First-principles data

compound, symmetry, case, method, remark, result, experiment
L12 Fe3Pt, Pm-3m, -, optB86b-vdW, -, mean density of states in a window of roughly ±0.4 eV centred on EF 1.223 states/eV per atom; spin polarisation near the Fermi level -28.29 %; maximum local spin moment 2.547 Bohr magnetons, "ordered moment 2.7 μB (Cu3Au type, for Fe, 4.2 K, atomically ordered)"
cubic Th₃Na, Pm3̄m, -, r2SCAN, -, mixing energy relative to Th and Na in the Fm3̄m structure 407.1 meV per atom, -
orthorhombic SnGe₂Si₅, Amm2, -, PET-OMat-S (machine-learned potential), -, "speed of sound (shear waves, polycrystal) 3.547 km/s; Debye temperature derived from elastic moduli 411.8 K", -
trigonal ZnMgO₂, P3m1, "(112̄0) facet, thickness t = 6.6 Å", r2SCAN, -, theoretical electronic band gap 2.7 eV, "ZnMgO2 (alloy, P63mc): band gap 4.5 eV (film)"
trigonal In₂SeS, P3̄m1, "sheet, 1-layer slab", PBEsol+D3, doubtful: it includes the strain energy of another functional's geometry, enthalpy of formation -0.5 eV/atom, -
SbNbN2Cl2, R3m, -, SevenNet-0+D3(BJ) (machine-learned potential), -, Hill shear modulus 9.32 GPa; modulus of elasticity (Hill average) 26.14 GPa; elastic tensor component C11 68.29 GPa; elastic tensor component C12 59.31 GPa; elastic tensor component C13 29.60 GPa; elastic tensor component C33 49.04 GPa, -
MgZn3S4, P-43m, -, LDA, -, atomic volume 20 Å3/atom, -
orthorhombic Sr₂Si, -, "(010) facet, thickness t = 7.7 Å", PBEsol, -, vacuum work function 2.7 eV, -
BiAs₂SbSe₃Te₃, -, sheet, PBEsol, doubtful, E_vac − E_CBM 4.7 eV, -
trigonal NiPtSi, P3m1, "(112̄0) facet, thickness t = 5.8 Å", RPBE, doubtful: it includes the strain energy of another functional's geometry, E_surf 1.6 J m-2, -
brookite TiO₂, Pbca, "(010) facet, thickness t = 13.9 Å", HSE06, -, theoretical electronic band gap 3.8 eV, "bulk TiO2 (brookite, Pbca): band gap 3.2 eV (approximate)"
monoclinic HfTe₃, P2₁/m, "sheet, 2 layers thick", PBE+D3(BJ), -, mean density of states in a window of roughly ±0.2 eV centred on EF 0.326 states/eV per atom, -
orthorhombic AlNiLaSb, Pmn2₁, "(100) facet, thickness t = 8.5 Å", SevenNet-l3i5 (machine-learned potential), -, E_surf 0.7 J m-2, -
trigonal In₂NAs, P3m1, "(112̄0) facet, thickness t = 7.7 Å", PBE+D3, -, E_vac − E_CBM 4.5 eV, -
MnP-type PtGe, Pnma, -, PBE, -, a 5.820 Å; b lattice parameter 3.752 Å; lattice parameter c 6.177 Å; mass density 13.18 g cm⁻³; average nearest-neighbor distance ⟨dNN⟩ 2.509 Å; minimum interatomic distance 2.509 Å, "a = 5.719, b = 3.697, c = 6.084 Å (diffraction, on the paper's own axes)"
alpha-quartz GeO2, P3221, -, r2SCAN, -, enthalpy of formation -1.8 eV/atom, "formation enthalpy -554.6 kJ/mol (at 298 K, by fluorine reaction calorimetry)"
hexagonal V₃Ta₂Si, P6₃/mmc, "(101̄0) facet, thickness t = 8.4 Å", PBEsol, -, vacuum work function 4.4 eV, -
rhombohedral MoSeTe, R3m, "sheet, 1-layer slab", SevenNet-0+D3(BJ) (machine-learned potential), -, energy of cleavage 0.6 J m-2, -
tetragonal Sc₂YN₃, I4/mmm, -, PET-OMAD-S+D3(BJ) (machine-learned potential), -, "elastic tensor component C44 144.0 GPa; ν_VRH 0.185; longitudinal sound velocity vl (polycrystalline) 8.825 km/s; speed of sound (shear waves, polycrystal) 5.487 km/s; Debye temperature derived from elastic moduli 786.8 K", -
tetragonal AcLa, P4/mmm, -, r2SCAN, -, K0 23 GPa, -
H4MgZnO4, C2/m, -, r2SCAN, doubtful: it includes the strain energy of another functional's geometry, enthalpy of formation -1.6 eV/atom, -
hexagonal TiN, P6₃/mmc, "neutral C in an interstitial position (Cᵢ), 36-atom host supercell, N-rich regime", PBEsol, -, energy of formation 5.5 eV, -
Co2NiGe, Fm-3m, -, PBEsol, -, a 5.605 Å; mass density 9.399 g cm⁻³; average nearest-neighbor distance ⟨dNN⟩ 2.427 Å; minimum interatomic distance 2.427 Å, -
L10 AuPd, P4/mmm, -, PBEsol, -, atomic volume 16 Å3/atom, -